Task: estimate the HLE17 result for AlO₆Sr₂Ta (P4/mmm) (P4/mmm (form 2) before relaxation).
Answer: calculated Eg 1.21 eV

Q: What does BEEF-vdW give for Cu₂GaLa (P6₃/mmc)?
A: The calculated Eg is 0.00 eV.

Q: What does PBEsol give for Pt₆SnTa (P4/mmm)?
A: The calculated Eg is 0.00 eV.

Task: estimate the rVV10 result for I₃Sb (P3̄1m).
Answer: calculated Eg 1.59 eV
When I3Sb (R-3) is measured, the band gap is 2.3 eV.

Task: estimate the GW (G₀W₀@PBE) result for C4Cl4S3 (P-1) (at 1 GPa).
Answer: calculated Eg 4.16 eV

Task: estimate the HSE06 result for AuCu₂GaS₄ (I4̄2m) ((001) in-plane biaxial strain of -1%).
Answer: calculated Eg 0.00 eV

Task: estimate the TASK result for Ca₂FeMoO₆ (P4/mmm) (in the unit cell of Sr₂FeMoO₆).
Answer: calculated Eg 0.00 eV

Q: What does r2SCAN give for AuCuNi₈Sn₂ (P3m1)?
A: The calculated Eg is 0.00 eV.

Task: estimate the LDA result for K2HfBr5I (I4mm).
Answer: calculated Eg 2.51 eV

Task: estimate the HSE06 result for CdCs₂MgP₂ (P4̄m2).
Answer: calculated Eg 1.55 eV

Q: What does LAK give for HfTi2C2 (P3m1) (at 5 GPa)?
A: The calculated Eg is 0.00 eV.

Q: What does HSE12s give for Ni₄Si₆Y (I4̄2m) (in the unit cell of YRu₄Si₆)?
A: The calculated Eg is 0.00 eV.

Task: estimate the HSE06 result for face-centered tetragonal In.
Answer: calculated Eg 0.00 eV
In the lab, it shows a band gap of 0 eV (a metal, no gap).

Task: estimate the GW (G₀W₀@HSE06) result for In3GaP3As (Amm2).
Answer: calculated Eg 1.17 eV

Task: estimate the evGW0@r²SCAN result for CuIO₂Sr₂ (R3̄m).
Answer: calculated Eg 4.09 eV

Task: estimate the HSE06 result for Al₂Au₂Ga (Cmc2₁).
Answer: calculated Eg 0.00 eV

Task: estimate the DD-RSH-CAM result for HgSb2SeSCl2 (Cm) (-2% biaxial strain in the (100) plane) (remark: doubtful: the step to a band edge, which was taken from another method's bands, may not hold here).
Answer: calculated Eg 1.69 eV

Q: What does PBEsol give for Ni₃PdSn₃ (Cm)?
A: The calculated Eg is 0.00 eV.

Q: What does HSE06 give for SiV₆W (Pm3̄)?
A: The calculated Eg is 0.00 eV.

Q: What does HSE06+D3 give for CO2 (Pnma) (at 3 GPa)?
A: The calculated Eg is 8.60 eV.

Task: estimate the HSE06 result for AgCu₄Pt₃ (Pmm2) (-3% uniaxial strain parallel to [010]).
Answer: calculated Eg 0.00 eV

Q: What does HSE06 give for Na2BeSnP2 (P3m1) (on the lattice of Na2BeGeP2)?
A: The calculated Eg is 1.10 eV.

Task: estimate the LDA result for Co₂Cu₃Mo₃ (R32) (in the unit cell of Mo₃Rh₂Cu₃).
Answer: calculated Eg 0.00 eV

Task: estimate the QSGW result for GeO₄Si (Cmmm).
Answer: calculated Eg 7.37 eV

Q: What does LAK give for Al₄As₃Ga₂N₃ (Cm) (+2% uniaxial strain parallel to [010])?
A: The calculated Eg is 0.00 eV.

Q: What does evGW0@r²SCAN give for CsNa2TaSe3O (Cm) (at 1 GPa)?
A: The calculated Eg is 4.80 eV.

Task: estimate the HSEsol result for Na₄NiPtSe₄ (Cm).
Answer: calculated Eg 1.59 eV

Q: What does r2SCAN give for V2OF5 (C2) (-3.6% biaxial strain in the (001) plane) (remark: doubtful: the run may have ended in a false, metastable or unconverged electronic or spin state)?
A: The calculated Eg is 0.00 eV.

Q: What does r2SCAN give for TiCoSn (P-62m) (on the lattice of ZrCoSn)?
A: The calculated Eg is 0.00 eV.

Task: estimate the HSE06 result for Cu₂Se₄TiZn (I4̄2m).
Answer: calculated Eg 1.41 eV

Task: estimate the PBEsol+DMFT result for AlCo₄Ti₂Zn (P4/mmm).
Answer: calculated Eg 0.00 eV

Task: estimate the GW (G₀W₀@r²SCAN) result for Cu₂S₄SiZn (Pc) ((001)-plane biaxial strain: -4.5%, cell clamped out of plane).
Answer: calculated Eg 2.89 eV
Measurements on unstrained Cu2S4SiZn (α, orthorhombic) find a band gap of 3.04 eV.